Calculated properties

Within r2SCAN, Ba2ZnReO6 [Fm-3m] is found to have a formation enthalpy of -2.40 eV per atom.
Within r2SCAN, Sr3GdRhO6 [R-3c] is found to have a formation enthalpy of -2.78 eV per atom.
Within r2SCAN, Sr2PdTiO6 [I4/m] is found to have a formation enthalpy of -2.54 eV per atom.
Within r2SCAN+rVV10, Sr4SbAsO [I4mm] is found to have a formation enthalpy of -1.86 eV per atom.
Within r2SCAN, beryllium aluminate [Pnma] is found to have a formation enthalpy of -3.23 eV per atom. When it is measured, the formation enthalpy is -2301 kJ/mol (298 K, Kubaschewski's thermochemical tables).
Cs2PaF7 [C2/c] was studied in r2SCAN, where its formation enthalpy equals -3.77 eV per atom.
NaCuO [I4/mmm] was studied in r2SCAN, where its formation enthalpy equals -1.10 eV per atom.
Within r2SCAN, scheelite-type praseodymium arsenate is found to have a formation enthalpy of -2.56 eV per atom.